Calculated properties

According to PW91, tetragonal Zn8Mn4La (No. 139) (at the lattice parameters of LaMn4Al8) has a magnetic moment of 0.82 μB/atom. At the DFT (LDA) level, Ga4N3Sb (P3m1) (at 2 GPa) shows a density of states within about 0.2 eV of the Fermi level of 0.144 states/eV per atom. According to PET-OMat-S (machine-learned potential), Ta2VO6 (P-421m) has a bulk modulus of 176 GPa. According to rigid-ion Morse (force field), rhombohedral ordered ZnSn0.5Ge0.5O3 (No. 146) (biaxial ε∥ = +2%, (0001) plane) has an energy relative to the unstrained cell of 10.37 meV/atom and a mean in-plane stress, positive in tension of 7.724 GPa. According to DFT (PBEsol), trigonal Ni2Ir3Ag (No. 156) has a density of states within about 0.2 eV of the Fermi level of 1.309 states/eV per atom, a spin polarisation near the Fermi level of -13.61 % and a largest spin moment on one atom of 0.686 μB. At the SevenNet-l3i5 (machine-learned potential) level, KLiTa2O6 (Cmmm) shows a lowest optical phonon at the zone centre (negative if imaginary) of -210.1 cm⁻¹. According to HSE06@PBE, W4S3Se5 (P3m1) (+2.25% uniaxial strain along [0001]) has a calculated band gap of 1.28 eV. At the DFT (PBEsol) level, tetragonal ordered Zr0.5Hf0.5O2 (No. 115) (biaxial ε∥ = -2%, (001) plane) shows a volume of 10.6 Å³/atom. According to DFT (r2SCAN), tetragonal AlAgO2 (No. 123) (remark: doubtful) has a density of states within about 0.2 eV of the Fermi level of 0.076 states/eV per atom. At the PBE+D3(BJ) level, NbWS2Se2 (P-6m2) shows a volume of 19.2 Å³/atom. At the PBE+U level, trigonal FeCdTlF6 (No. 163) shows a volume of 15.8 Å³/atom. According to DFT (r2SCAN), cubic Ga3Mg (No. 221) has a density of states within about 0.2 eV of the Fermi level of 0.324 states/eV per atom and a mean Fermi velocity of 13.54 10⁵ m/s. At the SevenNet-l3i5 (machine-learned potential) level, tetragonal Cu2Ni2N (No. 123) (+1.6% uniaxial deformation along [110], cell otherwise fixed) shows an energy relative to the unstrained cell of 1.638 meV/atom and a uniaxial stress, positive in tension of 2.962 GPa. According to PBEsol+D3, hexagonal BaSe (No. 194) (optimized at 0.5 GPa from an initial P63/mmc cell) (remark: doubtful: it includes the strain energy of another functional's geometry) has an enthalpy relative to the rocksalt structure of 54.17 meV/atom. At the PBE0@PBE level, cubic SnCs2F6 (No. 225) shows a calculated smallest direct gap of 8.891 eV. According to DFT (PBE), wurtzite BeTe (No. 186) (biaxial ε∥ = -2.4%, (0001) plane) has a strain normal to the (0001) plane of 0.783 %. At the DFT (PBEsol) level, monoclinic NiFe5 (No. 12) (+1.2% [010] uniaxial strain) shows a longest distance from Fe to its first shell of neighbours of 2.448 Å and a mean transverse strain of -0.503 %. At the rev-vdW-DF2 level, LiH (Fm-3m) (+2% biaxial strain in the (001) plane) shows an energy relative to the unstrained cell of 1.289 meV/atom and a mean in-plane stress, positive in tension of 1.644 GPa. According to rev-vdW-DF2, rhombohedral ordered NiPS1.5Se1.5 (No. 146) has a volume of 19.5 Å³/atom. According to DFT (PBE), trigonal CoFeSi (No. 164) has a calculated band gap of 0.00 eV. According to LDA (VWN), LiNaClBr (R3m) has a calculated smallest direct gap of 4.135 eV. At the DFT (LDA) level, cubic SnPtAgLi (No. 216) shows a lowest optical phonon at the zone centre (negative if imaginary) of 139.5 cm⁻¹. At the HSE06+D3(BJ) level, trigonal HgSrBaAs2 (No. 156) shows a calculated band gap of 0.00 eV. According to rev-vdW-DF2, HfSn2S2Se4 (P3m1) has a volume of 24.7 Å³/atom. According to DFT (PBE), orthorhombic ordered WTiSi1.5Ge0.5 (No. 25) (biaxial ε∥ = -2%, (010) plane) has a density of states within about 0.2 eV of the Fermi level of 0.364 states/eV per atom. According to GFN1-xTB (tight binding), trigonal Si3CGe2 (No. 156) (biaxial ε∥ = -1.5%, (10-10) plane) has a density of states within about 0.2 eV of the Fermi level of 0.070 states/eV per atom, an energy relative to the unstrained cell of -12.03 meV/atom and a mean in-plane stress, positive in tension of 0.213 GPa. According to DFT (PBEsol), LaGaO3 (Imma) (+0.75% biaxial strain in the (010) plane) has a calculated smallest direct gap of 3.587 eV. When unstrained LaGaO3 (orthorhombic perovskite, Pnma) is measured, the band gap is 4.4 eV. At the PET-OMat-S (machine-learned potential) level, Pb2SSe (P3m1) shows an elastic constant C11 of 48.31 GPa, an elastic constant C12 of 50.69 GPa, an elastic constant C13 of 9.32 GPa, an elastic constant C33 of 49.54 GPa and an elastic constant C44 of 10.69 GPa. According to vdW-DF-cx, WSTe (R3m) (at 2 GPa) has a volume of 20.6 Å³/atom. According to MEAM (force field), hexagonal close-packed Ir (biaxial ε∥ = +2%, (0001) plane) has a volume of 14.6 Å³/atom. Measurements on unstrained Ir (Fm-3m) find a volume of 14.15 Å³/atom (diffraction). According to MACE-MPA-0 (machine-learned potential), Ba2LuNbO6 (Fm-3m) has a volume of 15.1 Å³/atom. At the DFT (PBEsol) level, an atomically thin sheet of NbHf3Se8 shows a work function of 5.11 eV.